Computed values

| Crystal | Symmetry | Case | expt. | Theory | Result |
|---|---|---|---|---|---|
| InAlAsSb | P3m1 | (11-20) surface, 6.4 Å film | - | LDA | surface energy 0.53 J m⁻² |
| CoNiF4 | Cmmm | (010) slab, 10.0-Å-thick slab | - | PBE | surface energy 0.47 J m⁻² |
| TiVO4 | Cmmm | neutral O_i, 24 atoms per supercell | - | r2SCAN | density of states N(E) averaged over approximately E_F ± 0.4 eV 0.114 states/eV per atom; spin polarisation in the vicinity of the Fermi level 91.44 %; total magnetization of the cell 2 μ_B; maximum local spin moment 0.630 μ_B |
| TaWMo2Se8 | P3m1 | Bi_Se (site 5 of 8), 1-in-24 replacement | - | PBE+D3(BJ) | lattice parameter along the a axis 3.290 Å; cell length c 25.97 Å; ⟨d⟩ from the doped site to its 3 NNs 3.025 Å; change in average atomic volume 0.656 % |
| Ti2GeSi3 | P2/c | (001) surface, 6.4 Å film | - | SevenNet-l3i5 (machine-learned potential) | surface energy 1.59 J m⁻² |
| clinopyroxene MgGeO3 | C2/c | (001) surface, 5.1 Å film | - | PBE0@PBE | IP 8.13 eV |
| LiMoO3 | R-3c | - | - | PBE | density of states N(E) averaged over approximately E_F ± 0.4 eV 0.293 states/eV per atom |
| Mg3Hf3Tl2 | Amm2 | neutral Tl vacancy (site 1 of 2), 32-atom cell | - | LDA | mean outward relaxation of the nearest neighbours around the defect -0.032 Å; maximum atomic displacement in the host lattice 0.240 Å |
| ZnAl2 | P-3m1 | (10-10) surface, 12.1 Å film | - | PBE+D3 | density of states N(E) averaged over approximately E_F ± 0.2 eV 0.349 states/eV per atom |
| HfGa | P-6m2 | (11-20) slab, 10.9-Å-thick slab | - | r2SCAN | work function φ 3.21 eV |
| ZnBr2 | - | two-dimensional (2D) nanosheet | - | r2SCAN | IP 7.39 eV |
| cubic AlSb | - | (110) slab, 10.9-Å-thick slab | ionisation energy 5.22 eV ((110) face) | PBE | IP 4.83 eV |